Calculations on C2N2S in #64 with DSH yield a calculated direct gap Eg,dir of 7.585 eV.
Calculations on SiSn in #216 (+0.75% isotropic strain within the (111) plane) with GW (G₀W₀@r2SCAN) yield a calculated direct gap Eg,dir of 1.220 eV.
In experiments on unstrained InTe (I4/mcm), the band gap is 0.22 eV (polycrystal, optical absorption). Calculations on TlSe-type indium monotelluride (-1.6% isotropic strain within the (100) plane) with HSE06 yield a calculated direct gap Eg,dir of 0.256 eV, an E(ε) − E(0) of 2.771 meV atom⁻¹ and a mean in-plane stress σ∥ (positive = tensile) of -0.850 GPa.
With LDA, we obtain for SrCaMg4Al4N8 in #1 a calculated direct gap Eg,dir of 2.554 eV.
Calculations on SrNiO3 (strontium nickelate) in #186 (-0.75% isotropic strain within the (11-20) plane) with TASK yield a calculated direct gap Eg,dir of 1.978 eV.
Calculations on CaPdO3 in #194 (under 8 GPa pressure) with HSE06 yield a calculated direct gap Eg,dir of 3.397 eV and a harmonic mean of the directional hole effective masses of 2.037 mₑ.
Calculations on TiPdGe in F-43m with HSE06 yield a calculated direct gap Eg,dir of 2.007 eV.
With HSE06+D3, we obtain for CH7N7O4 in #7 a calculated direct gap Eg,dir of 3.917 eV.